PET-OMat-S (machine-learned potential) run on SrLa₂Te₂F₄ (I4/mmm, tetragonal), uniaxial strain ε = +2% along [001] finished: V/N = 21.7 Å3/atom
SevenNet-l3i5+D3(BJ) (machine-learned potential) run on SbS₂ (C2/m, monoclinic) finished: V/N = 22.7 Å3/atom
MACE-MPA-0 (machine-learned potential) run on Cr8Ru (I4/mmm), +1.5% biaxial strain in the (001) plane finished: V/N = 12.3 Å3/atom
PBEsol run on Bi₂LaAlO₆ (R3, rhombohedral) finished: V/N = 14.2 Å3/atom
r2SCAN run on GeHfO3 (Pm-3m) finished: V/N = 13.6 Å3/atom
PET-OMat-S (machine-learned potential) run on Ba₄Ag₈SnBiAs₆ (I4̄2m, tetragonal) finished: V/N = 25.1 Å3/atom
r2SCAN run on CdPb₃Se₂Te₂ (R3m, rhombohedral) finished: V/N = 30.3 Å3/atom
r2SCAN run on NiO (I4/mmm) (remark: not the ground state) finished: V/N = 9.2 Å3/atom [lab value: NiO (Fm-3m): volume 9.11 Å³/atom (diffraction)]
r2SCAN run on Ag₅FCl₄ (I4/mmm, tetragonal), (001)-plane biaxial strain: +2.4% finished: V/N = 21.9 Å3/atom
r2SCAN run on FePd₂Zn (I4/mmm, tetragonal), moments aligned in the same direction finished: V/N = 13.9 Å3/atom
LDA run on AgTlO₂ (R3̄m, rhombohedral), (112̄0)-plane biaxial strain: +2.4% finished: V/N = 16.2 Å3/atom
HSE06 run on V7Rh (Im-3m) finished: V/N = 13.0 Å3/atom
HSE06 run on L10 AuCu (P4/mmm, tetragonal), (100)-plane biaxial strain: -4.5% finished: V/N = 14.6 Å3/atom [lab value: unstrained AuCu (P4/mmm): volume 14.39 Å³/atom (diffraction)]
PET-OMat-S (machine-learned potential) run on MgNbFe₂ (Fm3̄m, cubic) finished: V/N = 13.7 Å3/atom
r2SCAN run on Ag₄Ge₂S₄TeSe (Cm, monoclinic) finished: V/N = 24.3 Å3/atom
r2SCAN run on HfTa₃O₆ (R3̄, rhombohedral) finished: V/N = 13.9 Å3/atom